triclinic YSc5WO12 in P1, #1, (001) plane strained biaxially by -1%
functional: GGA-PBEsol
static permittivity: 27.3

GaP (gallium(III) phosphide)
functional: r²SCAN
highest zone-centre vibration of the computed cell: 368.9 cm⁻¹

monoclinic Mg2VN3 in C2/c, #15
functional: HSE
theoretical smallest direct gap: 1.804 eV

monoclinic BaSr5SSe3Te2 in Cm, #8, -2.4% [100] uniaxial strain, lateral dimensions fixed
functional: SevenNet-0 (machine-learned potential)
lowest optical phonon at the zone centre (negative if imaginary): 42.97 cm⁻¹

MoRh2Al in P4/mmm
functional: r²SCAN
volume: 13.9 Å³/atom

GaNbO4 in Pnc2
functional: PET-MAD-S 1.6 (machine-learned potential)
bulk modulus: 194 GPa

tetragonal SrZn2P in I-4m2, #119, fixed SrAu2P cell
functional: r²SCAN
mean distance to the nearest neighbour: 2.667 Å
mean distance from the Zn site to its 2 nearest neighbours: 2.472 Å

tetragonal LaPdGe2Si in I4mm, #107
functional: rev-vdW-DF2
volume: 20.2 Å³/atom

monoclinic CuInS2 (copper indium sulfide) in C2/m, #12
functional: HSE
volume: 22.9 Å³/atom
measured: CuInS2 (I-42d): volume = 21.22 Å³/atom (diffraction)

rhombohedral Ga2Al2BP5 in R3m, #160, (10-10) plane strained biaxially by +0.5%
functional: r²SCAN
volume: 18.8 Å³/atom

rhombohedral MgZrN2 in R-3m, #166
functional: LC-ωPBE
theoretical smallest direct gap: 8.223 eV

orthorhombic Sc3Zr2TiCo6 in Cmmm, #65, (001) plane strained biaxially by +2.4%
functional: GGA-PBEsol
lowest optical phonon at the zone centre (negative if imaginary): 88.28 cm⁻¹

rhombohedral SrCaPI in R3m, #160, fixed SrCaAsI cell
functional: WC
theoretical smallest direct gap: 1.856 eV

2H-gold, -0.5% uniaxial deformation along [11-20]
functional: r2SCAN+D3(BJ)
remark: doubtful: the k-mesh, or the interpolation on it, may be too coarse
energy relative to the unstrained cell: 0.210 meV/atom
uniaxial stress, positive in tension: -0.850 GPa

cubic CdHe2HfF6 in Fm-3m, #225, fixed CdHe2TiF6 cell
functional: r²SCAN
mean distance to the nearest neighbour: 2.165 Å
mean distance from the Hf site to its 6 nearest neighbours: 1.962 Å

rhombohedral BeZnSeTe in R3m, #160, +1.5% uniaxial deformation along [1-100]
functional: GGA-PBEsol
remark: without LO-TO splitting
top optical phonon: 517 cm-1

orthorhombic PdCd2Au in Fmmm, #69
functional: r²SCAN
lattice constant a: 6.201 Å
lattice constant b: 6.144 Å
lattice constant c: 7.469 Å
density: 12.33 g/cm³
mean distance to the nearest neighbour: 2.872 Å
mean distance from Au to its 12 nearest neighbours: 2.944 Å

tetragonal FeCo2AlC in P4/mmm, #123, (100) plane strained biaxially by +1%
functional: r²SCAN
lattice constant c: 3.762 Å
density: 6.614 g/cm³
mean distance to the nearest neighbour: 2.034 Å
shortest distance from Co to its first shell of neighbours: 1.869 Å
longest distance from Co to its first shell of neighbours: 1.898 Å
strain normal to the (100) plane: -0.547 %

chalcopyrite BeSiAs2
functional: evGW0@r2SCAN
theoretical band gap: 1.70 eV

tetragonal ordered Ga0.5Al0.5P in P-4m2, #115, (001) plane strained biaxially by +1%
functional: GGA-PBEsol
energy relative to the unstrained cell: 1.567 meV/atom
mean in-plane stress, positive in tension: 1.292 GPa

monoclinic ZnSiPSb in Cc, #9, (001) plane strained biaxially by -1.5%
functional: GGA-PBEsol
energy relative to the unstrained cell: 3.514 meV/atom
mean in-plane stress, positive in tension: -1.707 GPa

trigonal Nb2C (niobium subcarbide) in P-3m1, #164, (10-10) plane strained biaxially by +2.4%
functional: GGA-PBEsol
volume: 14.1 Å³/atom

tetragonal ZrPt2Cu in I4/mmm, #139
functional: DFT-LDA
density of states within about 0.2 eV of the Fermi level: 0.392 states/eV per atom
mean Fermi velocity: 5.433 10⁵ m/s

tetragonal BaPtSn2Si in I4mm, #107
functional: HISS
density of states within about 0.2 eV of the Fermi level: 0.241 states/eV per atom